Simulation summary

crystal; space group; case; method; remark; result; experiment
PdNa2C2; P-3m1, no. 164; -; r²SCANh; -; "calculated widest gap in the density of states around EF 1.531 eV; calculated gap between the highest occupied and lowest unoccupied levels 1.531 eV"; smallest direct gap = 2.09 eV (powder, diffuse reflectance)
CaH2O2; P-3m1; N substituting for O, 1 in 12; r²SCAN+rVV10; -; "calculated widest gap in the density of states around EF 3.374 eV; calculated gap between the highest occupied and lowest unoccupied levels 0.000 eV"; -
AlGaO3; R32, no. 155; point defect Ge_Ga, 25% Ge-doped; HSE03; -; "calculated widest gap in the density of states around EF 3.287 eV; calculated gap between the highest occupied and lowest unoccupied levels 0.336 eV; total spin magnetic moment of the cell 0.987 Bohr magnetons; maximum spin magnetic moment on a single atom 0.361 Bohr magnetons"; AlGaO3 (alloy, R-3c): band gap = 6.45 eV (film, XPS energy-loss onset)
antimony tritelluride; -; sheet; r2SCAN; -; "calculated widest gap in the density of states around EF 0.895 eV; calculated gap between the highest occupied and lowest unoccupied levels 0.895 eV"; -
spinel zinc thioaluminate; -; -; HSEsol; -; "calculated widest gap in the density of states around EF 3.342 eV; calculated gap between the highest occupied and lowest unoccupied levels 3.342 eV"; band gap = 3.42 eV (spinel)
SnSe2O6; P21/c, no. 14; point defect N_O (site 2 of 3), 8.33% N-doped; PBE; -; "calculated widest gap in the density of states around EF 1.651 eV; calculated gap between the highest occupied and lowest unoccupied levels 1.077 eV"; -
rutile manganese difluoride; P42/mnm, no. 136; point defect Se_F, on 1 of 16 sublattice sites; RPBE; doubtful; calculated widest gap in the density of states around EF 1.800 eV; undoped MnF2 (rutile, P42/mnm): band gap = 9.0 eV
orthorhombic potassium niobium oxide; -; neutral point defect Vac_K, 30-atom supercell; r2SCAN; -; "calculated widest gap in the density of states around EF 2.515 eV; calculated gap between the highest occupied and lowest unoccupied levels 0.000 eV"; -
Zn4RbAs3; P4/mmm, no. 123; -; r2SCAN; -; "calculated widest gap in the density of states around EF 0.286 eV; calculated gap between the highest occupied and lowest unoccupied levels 0.286 eV"; band gap = 0.58 eV (polycrystal, Arrhenius fit of intrinsic resistivity above 595 K)
tetragonal lead titanium oxide; P4mm, no. 99; point defect Nb_Ti, 1-in-8 doping, with +2% equibiaxial strain parallel to (001); HSEsol; -; "calculated widest gap in the density of states around EF 2.573 eV; calculated gap between the highest occupied and lowest unoccupied levels 0.000 eV"; -
alpha-cristobalite silicon dioxide; -; point defect Sb_Si, 12.5% Sb-doped; PBE0@PBE; -; "calculated widest gap in the density of states around EF 3.252 eV; calculated gap between the highest occupied and lowest unoccupied levels 2.679 eV; total spin magnetic moment of the cell 1 Bohr magnetons; maximum spin magnetic moment on a single atom 0.197 Bohr magnetons"; undoped SiO2 (quartz, P3121): band gap = 9.0 eV (approximate)
wulfenite (lead(II) molybdate); -; -; HSE03; -; "calculated widest gap in the density of states around EF 3.568 eV; calculated gap between the highest occupied and lowest unoccupied levels 3.568 eV"; -
zinc telluride; F-43m, no. 216; -; r²SCAN+rVV10; -; "calculated widest gap in the density of states around EF 1.838 eV; calculated gap between the highest occupied and lowest unoccupied levels 1.838 eV"; band gap = 2.26 eV (298 K)
Al4Ga4P5As3; P1, no. 1; -; LDA; -; "calculated widest gap in the density of states around EF 1.238 eV; calculated gap between the highest occupied and lowest unoccupied levels 1.238 eV"; -
ZrMg4N4; P-43m, no. 215; point defect Cu_Mg (site 2 of 2), on 1 of 16 sublattice sites; BLYP; -; "calculated widest gap in the density of states around EF 2.433 eV; calculated gap between the highest occupied and lowest unoccupied levels 0.000 eV"; -
HfZrTi2O8; P2; neutral Hf-on-Ti antisite (site 2 of 2), 24-atom cell; HSE03; -; "calculated widest gap in the density of states around EF 4.697 eV; calculated gap between the highest occupied and lowest unoccupied levels 4.697 eV"; -
hafnium titanate; P21, no. 4; neutral point defect Vac_O (site 1 of 4), 24-atom supercell; HSE06; -; "calculated widest gap in the density of states around EF 3.193 eV; calculated gap between the highest occupied and lowest unoccupied levels 0.941 eV"; HfTiO4 (orthorhombic, Pbcn): optical gap = 3.42 eV (nanostructure, nanocrystalline sputtered film, allowed indirect transition, optical transmission)
Sb2SSeI2; P21/m, no. 11; point defect Pb_Sb (5-fold site), 12.5% Pb-doped; optB88-vdW; -; "calculated widest gap in the density of states around EF 1.269 eV; calculated gap between the highest occupied and lowest unoccupied levels 0.000 eV"; -
ZrBi2PbO6; R3, no. 146; -; HSEsol; -; "calculated widest gap in the density of states around EF 3.098 eV; calculated gap between the highest occupied and lowest unoccupied levels 3.098 eV"; -
Bi3SbS6; -; neutral point defect Vac_S (site 3 of 6) in a sheet, 30-atom supercell; PBE; -; "calculated widest gap in the density of states around EF 0.973 eV; calculated gap between the highest occupied and lowest unoccupied levels 0.973 eV"; -
GeSiN2O; Cm, no. 8; -; PBEsol+D3(BJ); -; "calculated widest gap in the density of states around EF 3.378 eV; calculated gap between the highest occupied and lowest unoccupied levels 3.378 eV"; -
Mn2SrO4; C2/c, no. 15; neutral point defect Vac_Sr, 28-atom supercell; HSEsol; -; "calculated widest gap in the density of states around EF 2.268 eV; calculated gap between the highest occupied and lowest unoccupied levels 2.268 eV; total spin magnetic moment of the cell 0.000 Bohr magnetons; maximum spin magnetic moment on a single atom 3.200 Bohr magnetons"; -
Zn3MgO4; Pm, no. 6; -; r²SCAN+SOC; -; "calculated widest gap in the density of states around EF 1.795 eV; calculated gap between the highest occupied and lowest unoccupied levels 1.795 eV"; Zn3MgO4 (alloy, P63mc): band gap = 3.83 eV (film, optical absorption)
MoWSSe3; P3m1, no. 156; point defect I_Se (site 2 of 3), on 1 of 12 sublattice sites; r²SCAN+rVV10; -; "calculated widest gap in the density of states around EF 0.485 eV; calculated gap between the highest occupied and lowest unoccupied levels 0.000 eV"; -
ZnMg2O3; Immm, no. 71; -; PBE+D3(BJ); -; "calculated widest gap in the density of states around EF 2.662 eV; calculated gap between the highest occupied and lowest unoccupied levels 2.662 eV"; -
Ge7SeTe6; R3, no. 146; neutral point defect Vac_Te (site 2 of 2), 28-atom supercell; r2SCAN; doubtful: a label or description may not fit the structure that was computed; "calculated widest gap in the density of states around EF 0.261 eV; calculated gap between the highest occupied and lowest unoccupied levels 0.000 eV"; -
BaSrF4; R-3m; -; PBE; -; "calculated widest gap in the density of states around EF 6.484 eV; calculated gap between the highest occupied and lowest unoccupied levels 6.484 eV"; -
caesium lead iodide; I4/mcm, no. 140; point defect S_I (4-fold site), 16.7% S-doped; HSE06; -; "calculated widest gap in the density of states around EF 1.383 eV; calculated gap between the highest occupied and lowest unoccupied levels 0.000 eV"; -
Zn2CdMg2O5; Cm, no. 8; neutral point defect Cd_Zn (site 1 of 2), 30-atom supercell; HSE06@PBE; -; "calculated widest gap in the density of states around EF 2.162 eV; calculated gap between the highest occupied and lowest unoccupied levels 2.162 eV"; -
wolframite-type MnMoO4; P2/c; W substituting for Mo, 1 in 4; PBEsol+U; doubtful; calculated widest gap in the density of states around EF 0.907 eV; -
silver copper sulfide; Cmcm, no. 63; -; HSE06+D3(BJ); -; "calculated widest gap in the density of states around EF 1.090 eV; calculated gap between the highest occupied and lowest unoccupied levels 1.090 eV"; AgCuS (room-temperature orthorhombic (beta), Cmc21): band gap = 0.9 eV (optical diffuse reflectance)
Zn2SeTe; P-4m2, no. 115; -; RPBE; -; "calculated widest gap in the density of states around EF 1.165 eV; calculated gap between the highest occupied and lowest unoccupied levels 1.165 eV"; ZnSe0.5Te0.5 (alloy, F-43m): band gap = 2.3 eV